Calculated properties

Crystal; Space group; System; Theory; Volume [Å³/atom]; experiment
Nb3CN2; P-6m2; -; LDA; 10.7; -
Cd₄AsPCl₂; No. 6; 1 + 1 superlattice; PBE; 30.7; -
wolframite-type scandium niobate; -; -; MACE-MPA-0 (machine-learned potential); 12.1; -
MoNbSe₄; No. 187; -; PBE+D3(BJ); 20.4; -
AgNaO; No. 123; 2 + 2 superlattice; PBE+D3; 14.8; AgNaO (I-4m2): volume 17.37 Å³/atom (diffraction)
ferroelectric LiTaO3; R3c; -; vdW-DF-C09; 10.6; volume 10.57 Å³/atom (293 K, diffraction)
ZrTiSiGe; Pm; -; r2SCAN; 16.8; -
HfSSe; No. 12; -; rev-vdW-DF2; 23.6; -
AlTlSeTe; No. 160; -; LDA; 29.2; -
CsLuS2; R-3m; -; LAK; 28.6; -
ScHfN₂; No. 129; 4 + 4 superlattice; LDA; 11.0; -
TiCoSi; Pnma; -; PET-OMat-S (machine-learned potential); 13.0; -